Computed values

Si(100)-(2×1), with one OH and one H on each dimer, and every OH on the same side of the row, etch step (*Si)2(*SiH)Si(OH) + H2O(g) + H2O(g) → (*Si)(*SiH)Si(OH)2 + *SiH + H2O(g) (H2O breaking the Si-Si back bond, with a second H2O as the proton's relay), 1.18 nm² cell; transition-state theory on r2SCAN+rVV10 (remark: this method missed its lab check on barriers; a higher saddle may lie on the way); log10 of the rate constant of crossing the barrier in s⁻¹ (from the adsorbed state, 25 °C) -14.9; log10 of the rate constant of crossing the barrier in s⁻¹ (from the adsorbed state, 250 °C) -3.5; log10 of the rate constant of crossing the barrier in s⁻¹ (from the adsorbed state, 600 °C) 2.6
ZnO (P63mc) with Br on 2.78% of the O sites (1.2×10²¹ cm⁻³), periodic array of neutral dopants, at the undoped r2SCAN lattice; DFT-r2SCAN (remark: not checked against measurements); change from spin-orbit coupling in the Fermi level's depth in the band (undoped host with as many electrons in rigid bands) 0.001 eV
reduced-density amorphous InGaZnO4 (ρ = 5.53 g cm⁻³), O atom (bonded to 1 In and 2 Zn; 3.65 Å from the defect) at an O vacancy holding one H (charge +1; as H on metal; the missing O was bonded to 2 In, 1 Ga and 1 Zn; nearest metals Ga at 1.8 Å, In at 2.2 Å, In at 2.6 Å, Zn at 3.6 Å and Zn at 3.7 Å); LAK on r2SCAN geometries (remark: such values missed their lab check; a learned potential made the glass; includes a lasting rearrangement of the glass); quadrupole coupling C_Q of ¹⁷O 6.05 MHz
PtSi growth on Si-terminated PtSi(011) (unit cell with b < a < c) by thermal ALD with PtF6 dosed first and Si3H8 second, doses: 10 Pa for 2 s then 100 Pa for 10 s, with 5 s purges; a mean-field microkinetic model on r2SCAN+rVV10//rev-vdW-DF2 (worse than guessing on published processes) (remark: this model missed its lab check; some by-products' volatility is assumed; saturation is unsure, as dense layers rebuild the surface; self-limited growth; the amount may depend on the film's assumed reach; the outcome rests on a by-product's vapour pressure, which is very unsure); net Pt growth per cycle (200 °C) 6.3 atoms/nm²; net Si growth per cycle (200 °C) 6.3 atoms/nm²
amorphous oxide of In and Zn in the atomic ratio 1:1, O atom (bonded to 3 In and 1 Zn; 2.72 Å from the defect) at interstitial H (charge +1; as a hydroxyl; nearest metals In at 2.3 Å, Zn at 2.5 Å, In at 2.6 Å, In at 2.6 Å and In at 2.9 Å); LAK on r2SCAN geometries (remark: such values missed their lab check; a learned potential made the glass); quadrupole coupling C_Q of ¹⁷O 1.51 MHz
polar Pca2₁ phase of ZrO2 with 6.25 cat.% La and 6.25 cat.% Ta, fully relaxed, one Zr28La2Ta2O64 special quasirandom structure (SQS), single-domain, x_1 along the long axis and x_3 along P, with P referenced to fluorite; DFT-PBEsol (remark: not checked against measurements); piezoelectric constant d33 -3.3 pm/V; piezoelectric constant d31 -3.2 pm/V; piezoelectric constant d32 -2.3 pm/V; piezoelectric constant d15 -3.4 pm/V; piezoelectric constant d24 10.7 pm/V; piezoelectric constant d33,f of a clamped film (along c) -5.19 pm/V
the Σ75 (7-51)[11-2] symmetric tilt grain boundary in rock-salt ZrN; DFT-r2SCAN; radius of the largest interstitial hole, to the nearest nucleus 2.57 Å
O-precovered Mo(110) (θ = 0.5 ML, threefold hollows, 2×1 structure), reaction BuSH → SBu* + H* (by S-H scission, on the surface's metal atoms; BuSH = butanethiol), 1.12 nm² supercell; optB88-vdW//r2SCAN+rVV10 (remark: not checked against measurements); reaction energy (from the separated reactants to the adsorbed products, with the surface annealed) -2.23 eV
SiC (space group No. 216), Se substituting for Si at the (110) antiphase boundary, after a lateral shift from the ideal structure, charge state 0; DFT-r2SCAN (remark: not checked against measurements; the reference site may not be converged; the charge may not stay on the guest); segregation energy (on the site nearest the fault plane, negative if bound) -1.994 eV
Ge (space group No. 227), Zr_Ge at the (111) CTB, 0 charge state, referenced to the corresponding site in the bulk; PBEsol on rescaled r2SCAN geometries (VASP) (remark: not checked against measurements; a lower structure may be missing); site energy (1.2 Å from the fault's middle, in hexagonal stacking) 0.146 eV; site energy (2.1 Å from the fault's middle, in cubic stacking) -0.492 eV
IrSi (102) surface (space group No. 62), outer planes as cut: Ir/Si/Ir/Si at depths of 0.0/0.6/0.9/1.0 Å, axes: 5.6 × 3.3 × 6.3 Å; optB88-vdW//rev-vdW-DF2 (remark: not checked against measurements); work function 5.24 eV; vs experiment: IrSi (Pnma): work function 5.08 eV (photoemission in UHV)
Ge (Fd-3m) with Bi on 3.12% of the Ge sites (1.4×10²¹ cm⁻³), periodic array of neutral dopants, at the undoped r2SCAN lattice, no spin-orbit coupling, conduction band edge taken at L; LAK on r2SCAN geometries (remark: the same calculation in HSE06 missed its lab check); calculated change in the band gap on doping (between the host-like band edges) -0.081 eV